Simulation summary

| compound | symmetry | system | functional | remark | result | lab value |
|---|---|---|---|---|---|---|
| orthorhombic In₂Te | Cmcm | -1% biaxial strain in the (100) plane | r²SCAN | - | lowest optical-branch frequency at the BZ center (negative for an imaginary mode) 26.53 cm⁻¹ | - |
| HfZr3CN3 | Pm-3m | - | HSE03 | - | K_0 268 GPa | - |
| Mg2Cd2STe3 | Cm | - | PBEsol | - | transverse acoustic velocity v_T in polycrystalline form 1.716 km s⁻¹; Debye temperature from elastic constants 183.1 K | - |
| monoclinic ordered In₀.₂₅Al₀.₇₅P₀.₅Sb₀.₅ | Cm | +0.75% shear strain between [010] and [001] | r²SCAN | - | calculated bandgap 1.06 eV | - |
| tetragonal Sc₂TiNbGe₂ | P4̄m2 | - | PBEsol | - | elastic stiffness coefficient c33 235.6 GPa; elastic stiffness coefficient c44 65.35 GPa; ħω_p (directional average) 2.862 eV; in-plane Drude plasma frequency 3.094 eV; Drude plasma energy ħω_p along the c axis 2.331 eV; orientation-averaged ρλ product 15.74 10⁻¹⁶ Ω m² | - |
| orthorhombic ordered Sc₀.₈In₀.₂N | Immm | - | PBEsol | - | conduction-band effective mass 0.29 mₑ | - |
| tetragonal TiVSi | P4/nmm | +1% uniaxial strain along [100] | HSE06 | - | calculated bandgap 0.00 eV | - |
| Hf2CSb | R-3m | on the lattice of Ti2CSb | LDA | - | DOS within ~0.2 eV of E_F 0.499 states/eV per atom; average v_F 5.516 10⁵ m/s | - |
| rhombohedral ZnAlAsS | R3m | - | MGGAC | - | orientationally averaged effective hole mass (harmonic average) 0.367 mₑ | - |
| hexagonal RbSrCO₃F | P6̄m2 | +2% biaxial strain in the (10-10) plane | MS0 | - | atomic volume 17.4 Å3/atom | unstrained RbSrCO3F (P-6m2): volume = 16.65 Å³/atom (293 K, diffraction) |
| ZnAl2Te4 | I-4 | - | LDA | - | heat of formation -0.41 eV per atom | - |
| hexagonal N | P6₃/mmc | - | rVV10 | doubtful: two programs disagree under rVV10 | atomic volume 19.9 Å3/atom | - |